{"compound": "WFePt2", "space_group": "I4/mmm", "method": "GGA-PBEsol", "net moment [μB per atom]": 0.50}
{"compound": "CdNiF4", "space_group": "Cmmm", "method": "r²SCAN+rVV10", "net moment [μB per atom]": 0.33}
{"compound": "MnCu4In", "space_group": "P63mc", "system": "(10-10) surface, 12.7 Å film", "method": "r²SCAN", "net moment [μB per atom]": 0.71}
{"compound": "tetragonal Ni2TbGe2", "space_group": "I4/mmm", "method": "GGA-PBEsol", "net moment [μB per atom]": 1.20}
{"compound": "monoclinic V2Y2O7(110) surface", "space_group": "C2/m", "system": "10.7 Å thick layer", "method": "GGA-PBEsol", "net moment [μB per atom]": 0.18}
{"compound": "Zr3Fe2Au", "system": "(101) film, about 9 Å thick (on the ordered crystal's own axes), with Co for the outermost Fe", "method": "HSE", "net moment [μB per atom]": 0.23}
{"compound": "hexagonal RhCrAs(10-10) surface", "space_group": "P-62m", "system": "16.6 Å thick layer", "method": "r²SCAN", "remark": "not the ground state", "net moment [μB per atom]": 1.31}
{"compound": "tetragonal AlCuFe(100) surface", "space_group": "P4/nmm", "system": "7.3 Å thick layer", "method": "GGA-PBEsol", "net moment [μB per atom]": 0.78}
{"compound": "EuZn2Ge2", "space_group": "I4/mmm", "method": "PBEsol+D3(BJ)+U", "net moment [μB per atom]": 1.42, "measured": "saturation moment per atom 1.32 μB (powder, in a saturating field, 2 K, magnetization at 5.5 T)"}
{"compound": "tetragonal Ni3Rh(100) surface", "space_group": "I4/mmm", "system": "3.5 Å thick layer", "method": "HSEsol", "remark": "doubtful: the cells may be in different spin or electronic states, so their differences needn't come from the stated change", "net moment [μB per atom]": 1.00}
{"compound": "tetragonal MnTl2Cl2Br4(101) surface", "space_group": "I4/mmm", "system": "22.8 Å thick layer", "method": "GGA-PBEsol", "net moment [μB per atom]": 0.33}
{"compound": "rhombohedral Ni4Pt2Co", "space_group": "R3m", "method": "DFT-LDA", "net moment [μB per atom]": 0.68}
{"compound": "LiCrSe2", "space_group": "R-3m", "system": "(11-20) surface, 11.0 Å film", "method": "GGA-PBEsol", "net moment [μB per atom]": 0.75}
{"compound": "tetragonal Pt7V(100) surface", "space_group": "I4/mmm", "system": "3.9 Å thick layer", "method": "GGA-PBEsol", "net moment [μB per atom]": 0.00}
{"compound": "double perovskite CoCa2TeO6(010) surface", "system": "11.2 Å thick layer", "method": "GGA-PBEsol", "net moment [μB per atom]": 0.40}
{"compound": "orthorhombic Ni6PtCr", "space_group": "Fmmm", "method": "HISS", "net moment [μB per atom]": 1.05}
{"compound": "Li2UBr6", "space_group": "P-31c", "system": "sheet, 2 layers", "method": "rVV10+SOC", "remark": "not the ground state", "net moment [μB per atom]": 0.20}
{"compound": "orthorhombic CoFe5Hf6(001) surface", "space_group": "Immm", "system": "19.8 Å thick layer", "method": "GGA-PBEsol", "net moment [μB per atom]": 0.10}
{"compound": "PtNi2", "system": "(010) film, about 11 Å thick", "method": "PBEsol+SOC", "net moment [μB per atom]": 0.57}
{"compound": "Sc2Co3Cu3Au", "space_group": "Cm", "method": "r²SCAN", "net moment [μB per atom]": 0.38}
{"compound": "tetragonal CuCa3N2S", "space_group": "P4/mmm", "method": "r²SCAN+rVV10", "net moment [μB per atom]": 0.14}
{"compound": "tetragonal Sn2PtIrMn2", "space_group": "P-4m2", "method": "TM", "remark": "doubtful", "net moment [μB per atom]": 1.19, "measured": "MnPt0.5Ir0.5Sn (alloy, cubic half-Heusler, F-43m): saturation moment per atom 0.9267 μB (5 K, SQUID-VSM isothermal magnetisation)"}
{"compound": "tetragonal NpOSe", "space_group": "P4/nmm", "method": "r²SCAN+SOC", "net moment [μB per atom]": 0.96}
{"compound": "NpS2", "space_group": "P4/nmm", "system": "(001) surface, 22.4 Å film", "method": "GGA-PBEsol", "net moment [μB per atom]": 1.17}